[r2SCAN+rVV10] ZrSSe, sheet (remark: doubtful): ionization potential (IP) = 6.3 eV
[DFT-PBE] hexagonal Ag2AsBa2Bi [P-6m2], 1/1 superlattice: density of states N(E) averaged over approximately E_F ± 0.4 eV = 0.108 states/eV per atom, Voigt–Reuss–Hill shear modulus = 22.67 GPa, Hill-averaged Young's modulus = 56.68 GPa, highest Γ-point phonon frequency of the simulation cell = 143.7 cm^-1, Poisson's ratio (Hill) = 0.250, polycrystalline longitudinal sound velocity = 3.192 km s⁻¹
[DFT-PBEsol] TiWAlC [P63mc]: volume per atom = 13 Å3/atom
[DFT (LDA)] CrIP, 2D form: magnetic moment per atom = 0.6 Bohr magnetons per atom
[DFT-PBE] monoclinic AlGaIn2P4 [Pm], 1/1 superlattice: volume per atom = 24 Å3/atom
[DFT-r2SCAN] fluorite-type SrCl2 [Fm-3m]: volume per atom = 29 Å3/atom; vs expt.: volume = 28.30 Å³/atom (diffraction)
[GFN1-xTB (tight binding)] hexagonal MoS4W [P-6m2] (remark: doubtful: it relaxed to a cell whose proportions differ from the given one's by over 8%): computed energy gap = 0.9 eV; vs expt.: MoS4W (alloy, P63/mmc): band gap = 1.4 eV (photoluminescence at ambient conditions)
[DFT-PBE] trigonal FeGe2MnNi2 [P-3m1], 1/1 superlattice: computed energy gap = 0.0 eV
[DFT (LDA)] indium monotelluride, 2D form, two monolayers in the same orientation, tellurium above tellurium: ionization potential (IP) = 5.3 eV
[GLLB-SC] tetragonal Cd2MgTe4Zn [I-4], 1/1 superlattice: m_e* = 0.13 mₑ
[DFT-PBEsol] MoN [P63/mmc]: volume per atom = 10 Å3/atom; vs expt.: MoN (P63mc): volume = 10.01 Å³/atom (diffraction)
[PET-MAD-S 1.6 (machine-learned potential)] Hf2WMoSi4 [Pmm2]: ΔH_f = -0.3 eV per atom
[DFT-r2SCAN] tetragonal GeO2SnSr6 [P4/mmm], 1/1 superlattice: ΔH_f = -1.6 eV per atom
[DFT-PBEsol] tetragonal BaMo2O6Sr [P4/mmm]: lattice parameter a = 3.988 Å, length of lattice vector c = 7.972 Å, density = 6.716 g/cm3, mean nearest-neighbour distance = 2.149 Å, mean bond length at the Mo site for 6-fold coordination = 1.994 Å
[B3PW91] CuAu-ordered Ga2SbAs [P-4m2], 1 + 1 superlattice: computed energy gap = 0.9 eV; vs expt.: GaAs0.5Sb0.5 (alloy, F-43m): band gap = 0.81 eV
[r2SCAN+rVV10+SOC] SnGeSi6 [P3m1], 1 + 1 superlattice: volume per atom = 22 Å3/atom